First-principles data

Task: estimate the GGA-PBEsol result for Co3PdPt2 [P3m1, trigonal].
Answer: volume 13.0 Å³ per atom

Q: What does GGA-PBE give for Ga3ScO6 [R3]?
A: The volume is 10.6 Å³ per atom.

Task: estimate the r²SCAN result for plumbous chloride [Fm-3m, cubic] (uniaxial strain ∥ [110]: +3%).
Answer: volume 28.8 Å³ per atom
Measurements on unstrained PbCl2 (Pnma) find a volume of 25.91 Å³/atom (diffraction).

Q: What does GGA-PBEsol give for FeRu [P4/nmm, tetragonal] (+3% biaxial strain parallel to (001))?
A: The volume is 12.4 Å³ per atom.

Q: What does GGA-PBE give for MgZnSSe [P3m1, trigonal] (+1% biaxial strain parallel to (0001))?
A: The volume is 23.7 Å³ per atom.

Q: What does MACE-MPA-0 (machine-learned potential) give for NiCu3 [C2/m]?
A: The volume is 11.7 Å³ per atom.

Task: estimate the r²SCAN result for GeCSn6 [Cm, monoclinic].
Answer: volume 28.3 Å³ per atom

Task: estimate the r²SCAN result for CdZnSi4O10 [Amm2].
Answer: volume 10.0 Å³ per atom

Task: estimate the GGA-PBEsol result for MgZn6O7 [R3m, rhombohedral].
Answer: volume 11.8 Å³ per atom

Task: estimate the SevenNet-0 (machine-learned potential) result for Sr2SiN2Cl2 [C2/m, monoclinic].
Answer: volume 23.1 Å³ per atom

Task: estimate the r²SCAN result for manganese monotelluride [Cmcm, orthorhombic] (remark: doubtful: it relaxed to a cell whose proportions differ from the given one's by over 8%).
Answer: volume 24.7 Å³ per atom
In the lab, MnTe (P63/mmc) shows a volume of 25.70 Å³/atom (300 K, diffraction).

Task: estimate the GGA-PBEsol result for FeCoNi [Imm2, orthorhombic].
Answer: volume 10.7 Å³ per atom

Task: estimate the r²SCAN result for monoclinic tungsten diphosphide.
Answer: volume 14.7 Å³ per atom
Measurements on it find a volume of 14.60 Å³/atom (diffraction).

Task: estimate the GGA-PBE result for ReW2O9 [P-3m1, trigonal].
Answer: volume 13.9 Å³ per atom

Q: What does PET-OMat-S (machine-learned potential) give for CuV2S4 [Fd-3m, cubic]?
A: The volume is 17.2 Å³ per atom.

Q: What does PET-OMAD-S (machine-learned potential) give for IrNiGe2 [Pmn21, orthorhombic] (+1% biaxial strain parallel to (001))?
A: The volume is 14.5 Å³ per atom.